First-principles data

## Rb2HgF4 in I4/mmm
DFT (PBEsol) results
density: 5.157 g/cm³
mean distance to the nearest neighbour: 2.378 Å
lattice constant a: 4.601 Å
lattice constant c: 13.61 Å
mean distance from the Rb site to its 9 nearest neighbours: 3.077 Å
measured: a = 4.556 Å (single crystal, single-crystal diffraction)

## anatase TiO2 in No. 141, at p = 10 GPa
DFT (PBE) results
density: 3.990 g/cm³
mean distance to the nearest neighbour: 1.921 Å
shortest distance from Ti to another atom: 1.921 Å
measured: TiO2 (anatase, I41/amd) at ambient pressure: density 3.9 g/cm³ (specific gravity)

## pyrochlore Mn2Y2O7, (110) in-plane biaxial strain of -1%
DFT (PBEsol) results
density: 5.618 g/cm³
mean distance to the nearest neighbour: 1.956 Å
shortest distance from Mn to its first shell of neighbours: 1.888 Å
longest distance from Mn to its first shell of neighbours: 1.912 Å
strain normal to the (110) plane: 0.751 %

## Ti3V3GeSi2 in P-62m
DFT (PBE) results
density: 5.296 g/cm³
mean distance to the nearest neighbour: 2.538 Å
lattice constant a: 6.730 Å
lattice constant c: 3.399 Å
mean distance from the V site to its 12 nearest neighbours: 2.790 Å

## AlInS3 in No. 167
DFT (PBEsol) results
density: 4.151 g/cm³
mean distance to the nearest neighbour: 2.408 Å
lattice constant a: 6.350 Å
lattice constant c: 16.36 Å
mean distance from the S site to its 3 nearest neighbours: 2.412 Å

## PdNi2 in No. 187
DFT (PBEsol) results
density: 10.29 g/cm³
mean distance to the nearest neighbour: 2.511 Å
lattice constant a: 2.599 Å
lattice constant c: 12.35 Å
mean distance from the Ni site to its 12 nearest neighbours: 2.558 Å

## LiBaGaF6 in P-31m
DFT (PBE) results
density: 3.853 g/cm³
mean distance to the nearest neighbour: 2.051 Å
lattice constant a: 5.325 Å
lattice constant c: 11.51 Å

## L12 ZnPt3 in No. 221
DFT (PBE) results
density: 17.81 g/cm³
mean distance to the nearest neighbour: 2.778 Å
lattice constant a: 3.929 Å
mean distance from the Pt site to its 12 nearest neighbours: 2.778 Å
measured: a = 3.893 Å (L1_2, below about 800 C)